Q: What does PBE+U give for Mg$_{3}$Mn$_{2}$O$_{6}$ (space group R$\bar{3}$c, #167)?
A: The volume is 11 Å³/atom.

Q: What does PET-OMAD-S (machine-learned potential) give for BaPt$_{2}$S$_{3}$ (space group P4$_{1}$2$_{1}$2, #92)?
A: The volume is 23 Å³/atom.
As measured, BaPt2S3 (P41212) has a volume of 23.55 Å³/atom (diffraction).

Q: What does PBEsol give for K$_{2}$TlAlBr$_{6}$ (space group Fm$\bar{3}$m, #225)?
A: The volume is 34 Å³/atom.

Q: What does PBEsol give for TiZrO4 (space group R-3m)?
A: The volume is 10 Å³/atom.

Q: What does r²SCAN+SOC give for ThTc2Si2 (space group I4/mmm) (+1.6% biaxial strain in the (001) plane)?
A: The volume is 18 Å³/atom.

Q: What does PBEsol give for SnSi$_{5}$C$_{2}$Ge$_{4}$ (space group Pm, #6) (-0.5% biaxial strain in the (001) plane)?
A: The volume is 18 Å³/atom.

Task: estimate the PBEsol result for ordered Mg$_{0.5}$Zn$_{0.5}$O (space group C2/m, #12).
Answer: volume 10 Å³/atom

Task: estimate the PET-OMAD-S (machine-learned potential) result for ZrTiN (space group Cmmm).
Answer: volume 14 Å³/atom

Task: estimate the PBE result for CaTiO2S (space group P4/mmm).
Answer: volume 15 Å³/atom

Task: estimate the PET-MAD-S 1.6 (machine-learned potential) result for ordered Cd$_{0.1}$Zn$_{0.9}$ (space group Amm2, #38) (at 2.5 GPa) (remark: doubtful: it relaxed to a cell whose proportions differ from the given one's by over 8%).
Answer: volume 15 Å³/atom

Q: What does optB88-vdW give for ordered Mo$_{0.5}$W$_{0.5}$S$_{2}$ (space group Cm, #8)?
A: The volume is 18 Å³/atom.

Task: estimate the MEAM (force field) result for CoCu (space group P$\bar{6}$m2, #187) (-0.8% uniaxial strain along [11-20]).
Answer: volume 12 Å³/atom

Task: estimate the PET-OMAD-S (machine-learned potential) result for ordered ZnGa$_{0.5}$Al$_{1.5}$ (space group Pmmm, #47) (at 3 GPa).
Answer: volume 17 Å³/atom

Q: What does MACE-MPA-0 (machine-learned potential) give for FePd$_{6}$Au (space group P4/mmm, #123) (+1% biaxial strain in the (110) plane)?
A: The volume is 16 Å³/atom.

Q: What does PET-OMat-S (machine-learned potential) give for Zn$_{4}$SnSiO$_{8}$ (space group I$\bar{4}$, #82)?
A: The volume is 13 Å³/atom.

Q: What does PBEsol give for Cd$_{2}$AsCl (space group P3m1, #156) (-2% uniaxial strain along [0001])?
A: The volume is 28 Å³/atom.

Q: What does PBEsol give for La2Pd4Ga3Al3 (space group P6/mmm) (-1% biaxial strain in the (10-10) plane)?
A: The volume is 18 Å³/atom.

Task: estimate the LDA result for CSi3 (space group P3m1).
Answer: volume 14 Å³/atom

Q: What does PBE+D3 give for ordered Mg$_{0.75}$Zn$_{0.25}$O (space group Pmmm, #47)?
A: The volume is 10 Å³/atom.

Q: What does SevenNet-0 (machine-learned potential) give for La$_{2}$GaAlO$_{6}$ (space group C2/m, #12)?
A: The volume is 12 Å³/atom.

Task: estimate the WC result for CsMgF3 (space group Pm-3m).
Answer: volume 15 Å³/atom

Task: estimate the GFN1-xTB (tight binding) result for RuO$_{2}$ (space group I4$_{1}$/amd, #141).
Answer: volume 12 Å³/atom
Measurements on RuO2 (P42/mnm) find a volume of 10.46 Å³/atom (diffraction).

Q: What does PBE give for Sc$_{3}$GaC (space group Pm$\bar{3}$m, #221)?
A: The volume is 18 Å³/atom.

Task: estimate the rVV10 result for VPtTe$_{4}$ (space group P2/m, #10).
Answer: volume 27 Å³/atom

Task: estimate the MACE-MPA-0 (machine-learned potential) result for Ni$_{6}$SnGeSi (space group P$\bar{6}$, #174).
Answer: volume 13 Å³/atom

Q: What does optB86b-vdW give for ordered Zr$_{0.5}$Ti$_{0.5}$Si$_{2}$ (space group F222, #22)?
A: The volume is 15 Å³/atom.

Q: What does GFN1-xTB (tight binding) give for HfTi3O8 (space group P2)?
A: The volume is 10 Å³/atom.

Q: What does MACE-MPA-0+D3(BJ) (machine-learned potential) give for Sn$_{2}$GeSiO$_{8}$ (space group C2, #5)?
A: The volume is 16 Å³/atom.

Task: estimate the PBE result for MgSnP$_{2}$ (space group R3m, #160).
Answer: volume 26 Å³/atom

Q: What does PET-OMAD-S+D3(BJ) (machine-learned potential) give for ZrSn3S8 (space group R-3m)?
A: The volume is 22 Å³/atom.

Q: What does PBEsol give for ordered Mg$_{0.5}$Hg$_{0.5}$Se (space group P3m1, #156)?
A: The volume is 27 Å³/atom.

Task: estimate the PBEsol result for Ta$_{5}$NbN$_{6}$ (space group P$\bar{6}$, #174) (+1.2% uniaxial strain along [11-20]).
Answer: volume 11 Å³/atom